Simulation summary

Compound & Symmetry & System & experimental value & Method & Remark & Result \\
\hline
Fe2AlB2 & Cmmm & - & ordered moment = 1.22 μB (for Fe, 5 K, SQUID saturation magnetization per Fe atom) & SCAN & - & density of states within about 0.2 eV of the Fermi energy 0.178 states/eV per atom; spin polarization P close to the Fermi level 33.29 %; largest atomic spin magnetic moment 1.546 Bohr magnetons \\
trigonal TaNbC & P3m1 & - & - & DFT-PBEsol & - & density of states within about 0.2 eV of the Fermi energy 0.308 states/eV per atom; mean Fermi speed 3.436 10⁵ m/s; G$_H$ 125.3 GPa; modulus of elasticity (Hill average) 322.8 GPa; second-order elastic constant C$_{11}$ 465.2 GPa; second-order elastic constant C$_{12}$ 158.5 GPa \\
B2 AuZn & Pm$\bar{3}$m & - & - & DFT-PBE & - & density of states within about 0.2 eV of the Fermi energy 0.238 states/eV per atom; mean Fermi speed 14.87 10⁵ m/s \\
monoclinic GaAl$_5$ & C2/m & (100) surface, t$_{film}$ = 12.1 Å & - & DFT-PBE & doubtful: the k-mesh, or the interpolation on it, may be too coarse & density of states within about 0.2 eV of the Fermi energy 0.402 states/eV per atom \\
ZrTi3N4 & P4/mmm & - & - & DFT-PBE & - & density of states within about 0.2 eV of the Fermi energy 0.406 states/eV per atom \\
orthorhombic NiGaS$_2$Br$_2$ & Pmm2 & sheet, 1-layer slab & - & DFT (LDA) & doubtful & density of states within about 0.2 eV of the Fermi energy 0.492 states/eV per atom; largest atomic spin magnetic moment 0.032 Bohr magnetons \\
3R-TaS2 & R3m & sheet, 3 layers & - & PBE+D3(BJ) & - & density of states within about 0.2 eV of the Fermi energy 0.731 states/eV per atom \\
monoclinic PdNiGe$_2$ & P2$_1$/m & (010) surface, t$_{film}$ = 5.2 Å & - & rev-vdW-DF2 & doubtful & density of states within about 0.2 eV of the Fermi energy 0.426 states/eV per atom \\
corundum V2O3 & R-3c & (0001) surface, 7.1 Å film & - & DFT-PBEsol & doubtful & density of states within about 0.2 eV of the Fermi energy 0.571 states/eV per atom; spin polarization P close to the Fermi level 5.88 %; largest atomic spin magnetic moment 1.239 Bohr magnetons \\
monoclinic VSnS$_4$ & C2/m & - & - & PBE+D3(BJ) & - & density of states within about 0.2 eV of the Fermi energy 0.435 states/eV per atom; spin polarization P close to the Fermi level 58.22 %; largest atomic spin magnetic moment 0.710 Bohr magnetons \\
LiIrGa2 & Fm-3m & (110) surface, 6.4 Å film & - & DFT-PBEsol & - & density of states within about 0.2 eV of the Fermi energy 0.438 states/eV per atom \\
δ′-niobium mononitride & - & (10$\bar{1}$0) surface, t$_{film}$ = 5.1 Å & - & DFT-PBE & - & density of states within about 0.2 eV of the Fermi energy 0.766 states/eV per atom \\